Computed values

Compound; Space group; Case; Theory; Volume [Å³ per atom]; expt.
Mo5TiTa2; I4/mmm; -; PBEsol; 15.8; -
TaCoTe2; P21/c; at 6 GPa; r2SCAN+D3(BJ); 20.1; TaCoTe2 (P21/c) at ambient pressure: volume 22.21 Å³/atom (298 K, diffraction)
YPO4; P6222; -; MACE-MPA-0 (machine-learned potential); 20.7; YPO4 (I41/amd): volume 11.94 Å³/atom (diffraction)
Mg3P2; C2/m; -; SevenNet-l3i5 (machine-learned potential); 20.2; Mg3P2 (Pn-3m): volume 20.75 Å³/atom (diffraction)
C28H20F4N6; P21/m; -; PET-OMAD-S+D3(BJ) (machine-learned potential); 10.1; volume 10.27 Å³/atom (150 K, diffraction)
ordered In0.25Al0.75P; Amm2; biaxially strained by +1% in the (100) plane; PBEsol; 21.9; -
Sc2CI2; P-3m1; -; HSE06+D3; 23.3; -
CS14; R-3m; at p = 1.5 GPa; HSE06+D3(BJ); 22.5; CS14 (R-3m) at ambient pressure: volume 25.30 Å³/atom (diffraction)